DFT results

[PBE+D3(BJ)] HfZrS6 (Pm), sheet, 2 layers: calculated smallest direct gap = 1.023 eV
[DFT-PBE] Rb3Bi, (0001) slab, about 12 Å thick (remark: doubtful: the gap is so narrow that the bands may be crossed or inverted): calculated smallest direct gap = 0.196 eV
[DFT-HSE06] Ge3SSeTe(11-20) surface (P3m1, No. 156), 7.9 Å film: calculated smallest direct gap = 1.252 eV
[DFT-HSE06] Pb2SnSe3(100) surface (I4/mmm, No. 139), 8.6 Å film: calculated smallest direct gap = 1.459 eV [measured: Pb2SnSe3 (alloy, Fm-3m): band gap = 0.1 eV (film, doped, 2 K, infrared Landau-level magneto-spectroscopy)]
[DFT-PBE] YSc2In2N5 (Immm, No. 71): calculated smallest direct gap = 1.202 eV
[DFT-HSE06] diamond cubic Si (Fd-3m), (111) surface, 6.3 Å film, hydrogen-capped: calculated smallest direct gap = 2.792 eV [measured: bulk Si (Fd-3m): smallest direct gap = 3.45 eV (low temperature)]
[PBE0@PBE] InAlO3 (P63/mmc, No. 194): calculated smallest direct gap = 5.039 eV
[HSE06@PBE] Na2HCl (R-3m, No. 166): calculated smallest direct gap = 5.204 eV
[HSE06@PBE] CsO3Cl(100) surface (Pmn21, No. 31), 6.6 Å film: calculated smallest direct gap = 6.735 eV
[HSEsol] beta-beryllia(001) surface, 8.1 Å film: calculated smallest direct gap = 7.006 eV [measured: bulk BeO (wurtzite, P63mc): band gap = 10.6 eV]
[optB86b-vdW] AgGaNBr (R3m), (11-20) surface, 10.0 Å film: calculated smallest direct gap = 0.705 eV
[DFT (LDA)] HT-clinoenstatite magnesium metasilicate(001) surface, 9.8 Å film: calculated smallest direct gap = 3.144 eV [measured: bulk MgSiO3 (enstatite, Pbca): band gap = 8.8 eV (300 K, normal-incidence specular reflectance)]